Simulation summary

[DFT (r2SCAN)] Ta3C2Si (space group P63/mmc, hexagonal), -1.5% (0001) biaxial strain: a-axis lattice constant = 3.112 angstrom, c-axis lattice parameter = 18.11 angstrom, crystal density = 13.01 g/cm³, nearest-neighbor distance averaged over all atoms = 2.272 angstrom, minimum first-shell distance around C = 2.184 angstrom, maximum first-shell C–neighbour separation r_max = 2.222 angstrom
[DFT (PBEsol)] CuNi3 (space group Pm-3m, cubic), P = 2 GPa: a-axis lattice constant = 3.475 angstrom, crystal density = 9.482 g/cm³, nearest-neighbor distance averaged over all atoms = 2.457 angstrom, minimum first-shell distance around Ni = 2.457 angstrom, maximum first-shell Ni–neighbour separation r_max = 2.457 angstrom, relative volume change = -0.920 %
[DFT (PBE)] HfSnSi2O8 (space group P2), +2% biaxial strain in the (010) plane: a-axis lattice constant = 5.429 angstrom, b-axis lattice constant = 5.284 angstrom, c-axis lattice parameter = 5.430 angstrom, crystal density = 5.784 g/cm³, nearest-neighbor distance averaged over all atoms = 1.845 angstrom, minimum first-shell distance around Si = 1.795 angstrom
[DFT (PBEsol)] GaNbO4 (space group C2/m, monoclinic), -0.75% (010) biaxial strain: a-axis lattice constant = 12.44 angstrom, b-axis lattice constant = 3.812 angstrom, c-axis lattice parameter = 6.563 angstrom, crystal density = 5.083 g/cm³, nearest-neighbor distance averaged over all atoms = 1.881 angstrom, minimum first-shell distance around O = 1.794 angstrom [experiment: GaNbO4 (C2/m): a = 12.66, b = 3.792, c = 6.615 Å (diffraction, on the paper's own axes)]
[DFT (PBE)] BaCuF4 (space group Cmc21), +1.5% biaxial strain in the (001) plane: a-axis lattice constant = 4.363 angstrom, b-axis lattice constant = 14.86 angstrom, c-axis lattice parameter = 5.703 angstrom, crystal density = 4.973 g/cm³, nearest-neighbor distance averaged over all atoms = 2.127 angstrom, minimum first-shell distance around Cu = 1.978 angstrom [experiment: BaCuF4 (Cmc21): a = 4.476, b = 13.972, c = 5.551 Å (on the paper's own axes)]
[PBE+U] CdHgV2O7 (space group Ima2, orthorhombic): a-axis lattice constant = 7.025 angstrom, b-axis lattice constant = 10.26 angstrom, c-axis lattice parameter = 7.481 angstrom
[DFT (PBEsol)] CdZnSeTe (space group P3m1, trigonal), -0.5% (0001) biaxial strain: a-axis lattice constant = 4.243 angstrom, c-axis lattice parameter = 7.157 angstrom, crystal density = 5.721 g/cm³, nearest-neighbor distance averaged over all atoms = 2.582 angstrom, minimum first-shell distance around Te = 2.625 angstrom, maximum first-shell Te–neighbour separation r_max = 2.742 angstrom
[DFT (PBE)] beta-NaS: a-axis lattice constant = 4.507 angstrom, c-axis lattice parameter = 10.28 angstrom, crystal density = 2.022 g/cm³, nearest-neighbor distance averaged over all atoms = 2.538 angstrom, minimum first-shell distance around S = 2.169 angstrom, maximum first-shell S–neighbour separation r_max = 2.169 angstrom [experiment: a = 4.494, c = 10.228 Å (β, Li2O2 type, X-ray diffraction), density 2.05 g/cm³ (β, Li2O2 type)]
[DFT (PBEsol)] LaLi2In (space group Fm-3m, cubic), P = 2 GPa: a-axis lattice constant = 6.929 angstrom, crystal density = 5.343 g/cm³, nearest-neighbor distance averaged over all atoms = 3.000 angstrom, minimum first-shell distance around In = 3.000 angstrom, maximum first-shell In–neighbour separation r_max = 3.000 angstrom, relative volume change = -4.202 %
[DFT (PBE)] YNi4In8 (space group I4/mmm, tetragonal): a-axis lattice constant = 9.376 angstrom, c-axis lattice parameter = 5.635 angstrom
[PBE+U] EuZnAl (space group Pnma, orthorhombic): a-axis lattice constant = 7.741 angstrom, b-axis lattice constant = 4.707 angstrom, c-axis lattice parameter = 7.753 angstrom
[DFT (LDA)] Ti4ZnSnN2 (space group P-6m2): a-axis lattice constant = 3.018 angstrom, c-axis lattice parameter = 13.22 angstrom, crystal density = 6.426 g/cm³, nearest-neighbor distance averaged over all atoms = 2.245 angstrom, minimum first-shell distance around N = 2.048 angstrom, maximum first-shell N–neighbour separation r_max = 2.075 angstrom
[DFT (PBE)] Mn2FeO3 (space group P2/m): a-axis lattice constant = 5.374 angstrom, b-axis lattice constant = 3.104 angstrom, c-axis lattice parameter = 7.585 angstrom, crystal density = 5.609 g/cm³, nearest-neighbor distance averaged over all atoms = 2.178 angstrom, β angle of the conventional unit cell = 90.41 deg
[DFT (PBEsol)] ZrSi2O6 (space group C222): a-axis lattice constant = 5.188 angstrom, b-axis lattice constant = 9.919 angstrom, c-axis lattice parameter = 6.011 angstrom, crystal density = 2.613 g/cm³, nearest-neighbor distance averaged over all atoms = 1.660 angstrom, minimum first-shell distance around Zr = 1.948 angstrom
[DFT (PBE)] Cr3P (space group I-4), +1% biaxial strain in the (001) plane (remark: doubtful): a-axis lattice constant = 9.180 angstrom, c-axis lattice parameter = 4.454 angstrom, crystal density = 6.618 g/cm³, nearest-neighbor distance averaged over all atoms = 2.312 angstrom, minimum first-shell distance around Cr = 2.303 angstrom, maximum first-shell Cr–neighbour separation r_max = 2.904 angstrom [experiment: unstrained Cr3P (I-4): density 6.501 g/cm³ (X-ray); unstrained Cr3P (Ni3P type, I-4): a = 9.144, c = 4.569 Å]
[DFT (PBEsol)] CaZn2P2 (space group P-3m1, trigonal), -0.75% (11-20) biaxial strain: a-axis lattice constant = 3.968 angstrom, c-axis lattice parameter = 6.682 angstrom, crystal density = 4.219 g/cm³, nearest-neighbor distance averaged over all atoms = 2.492 angstrom, minimum first-shell distance around Zn = 2.397 angstrom, maximum first-shell Zn–neighbour separation r_max = 2.492 angstrom [experiment: unstrained CaZn2P2 (trigonal P-3m1 Zintl phase): a = 4.038, c = 6.836 Å (powder X-ray diffraction refinement)]
[DFT (PBE)] Mo4CoNi (space group R-3m, rhombohedral), P = 6 GPa: a-axis lattice constant = 4.356 angstrom, c-axis lattice parameter = 16.48 angstrom, crystal density = 9.226 g/cm³, nearest-neighbor distance averaged over all atoms = 2.298 angstrom, minimum first-shell distance around Mo = 2.272 angstrom, maximum first-shell Mo–neighbour separation r_max = 2.687 angstrom
[DFT (PBEsol)] CaZn2PSb (space group Pmmm, orthorhombic): a-axis lattice constant = 3.767 angstrom, b-axis lattice constant = 5.350 angstrom, c-axis lattice parameter = 5.500 angstrom, crystal density = 4.848 g/cm³, nearest-neighbor distance averaged over all atoms = 2.581 angstrom
[DFT (r2SCAN)] ZrHfCN (space group Cm, monoclinic), +1% (010) biaxial strain: a-axis lattice constant = 10.93 angstrom, b-axis lattice constant = 3.245 angstrom, c-axis lattice parameter = 5.706 angstrom, crystal density = 9.859 g/cm³, nearest-neighbor distance averaged over all atoms = 2.298 angstrom, minimum first-shell distance around Zr = 2.297 angstrom
[DFT (LDA)] ZnCdTe2 (space group P-4m2, tetragonal): a-axis lattice constant = 4.357 angstrom, c-axis lattice parameter = 6.220 angstrom, crystal density = 6.090 g/cm³, nearest-neighbor distance averaged over all atoms = 2.643 angstrom, minimum first-shell distance around Te = 2.607 angstrom, maximum first-shell Te–neighbour separation r_max = 2.750 angstrom
[DFT (PBEsol)] Ba2SrTi3O9 (space group Amm2, orthorhombic): a-axis lattice constant = 3.935 angstrom, b-axis lattice constant = 5.607 angstrom, c-axis lattice parameter = 16.84 angstrom, crystal density = 5.809 g/cm³, nearest-neighbor distance averaged over all atoms = 2.070 angstrom, minimum first-shell distance around Ti = 1.875 angstrom
[DFT (PBEsol)] Ga6N5P (space group Cm, monoclinic): a-axis lattice constant = 17.18 angstrom, b-axis lattice constant = 3.280 angstrom, c-axis lattice parameter = 5.371 angstrom, crystal density = 5.701 g/cm³, nearest-neighbor distance averaged over all atoms = 1.977 angstrom, β angle of the conventional unit cell = 90.32 deg
[DFT (PBE)] CuWO4 (space group P-1, triclinic), -0.5% axial strain in the [010] direction: a-axis lattice constant = 4.859 angstrom, b-axis lattice constant = 4.915 angstrom, c-axis lattice parameter = 6.071 angstrom, crystal density = 7.271 g/cm³, nearest-neighbor distance averaged over all atoms = 1.868 angstrom, minimum first-shell distance around O = 1.793 angstrom [experiment: CuWO4 (P-1): a = 4.71, b = 5.845, c = 4.888 Å (on the paper's own axes); unstrained CuWO4 (P-1): density 7.5 g/cm³ (298 K)]
[DFT (PBE)] Rb2PbO3 (space group Cmc21), -1% biaxial strain in the (001) plane: a-axis lattice constant = 11.04 angstrom, b-axis lattice constant = 7.392 angstrom, c-axis lattice parameter = 6.167 angstrom, crystal density = 5.622 g/cm³, nearest-neighbor distance averaged over all atoms = 2.360 angstrom, minimum first-shell distance around O = 2.050 angstrom [experiment: Rb2PbO3 (Cmc21): a = 10.838, b = 7.494, c = 6.011 Å (diffraction, on the paper's own axes); unstrained Rb2PbO3 (Pnma): density 5.69 g/cm³ (directly measured, not X-ray density)]
[PBE+U] CaMn3O7 (space group R-3): a-axis lattice constant = 7.686 angstrom, c-axis lattice parameter = 16.58 angstrom
[PBE+D3(BJ)] MoWS4 (space group P-6m2, hexagonal), +1% (0001) biaxial strain: a-axis lattice constant = 3.183 angstrom, c-axis lattice parameter = 12.08 angstrom, crystal density = 6.393 g/cm³, nearest-neighbor distance averaged over all atoms = 2.410 angstrom, minimum first-shell distance around W = 2.414 angstrom, maximum first-shell W–neighbour separation r_max = 2.414 angstrom
[DFT (PBEsol)] cubic CsSnI3 (space group Pm-3m, cubic), -2.4% (111) biaxial strain: a-axis lattice constant = 6.123 angstrom, crystal density = 4.583 g/cm³, nearest-neighbor distance averaged over all atoms = 3.299 angstrom, minimum first-shell distance around Cs = 4.250 angstrom, maximum first-shell Cs–neighbour separation r_max = 4.408 angstrom, out-of-plane strain normal to (111) = 3.002 % [experiment: unstrained CsSnI3 (α, cubic perovskite, Pm-3m): a = 6.219 Å (high-temperature phase, stable above 426 K)]
[PBE+U] InCoO2 (space group P41212, tetragonal): a-axis lattice constant = 5.888 angstrom, c-axis lattice parameter = 7.121 angstrom
[DFT (r2SCAN)] SnGeSb4Te8 (space group P2/m): a-axis lattice constant = 7.458 angstrom, b-axis lattice constant = 4.387 angstrom, c-axis lattice parameter = 13.41 angstrom, crystal density = 6.557 g/cm³, nearest-neighbor distance averaged over all atoms = 2.950 angstrom, β angle of the conventional unit cell = 101.3 deg
[PBE+D3(BJ)] AlB7N8 (space group Cm, monoclinic): a-axis lattice constant = 14.20 angstrom, b-axis lattice constant = 2.566 angstrom, c-axis lattice parameter = 8.843 angstrom, crystal density = 2.340 g/cm³, nearest-neighbor distance averaged over all atoms = 1.462 angstrom, β angle of the conventional unit cell = 109.0 deg
[DFT (PBEsol)] SnGeSe2, ultrathin sheet, uniaxial strain ε_yy = +0.8%, y in-plane and ⊥ shortest lattice vector: a-axis lattice constant = 4.055 angstrom, b-axis lattice constant = 4.267 angstrom, nearest-neighbor distance averaged over all atoms = 2.600 angstrom, thickness d from the bottommost to the topmost atom = 2.671 angstrom, minimum first-shell distance around Se = 2.518 angstrom, maximum first-shell Se–neighbour separation r_max = 3.061 angstrom
[DFT (r2SCAN)] In6N5P (space group P3m1, trigonal), -0.8% (0001) biaxial strain: a-axis lattice constant = 3.604 angstrom, c-axis lattice parameter = 18.02 angstrom, crystal density = 6.472 g/cm³, nearest-neighbor distance averaged over all atoms = 2.193 angstrom, minimum first-shell distance around P = 2.437 angstrom, maximum first-shell P–neighbour separation r_max = 2.568 angstrom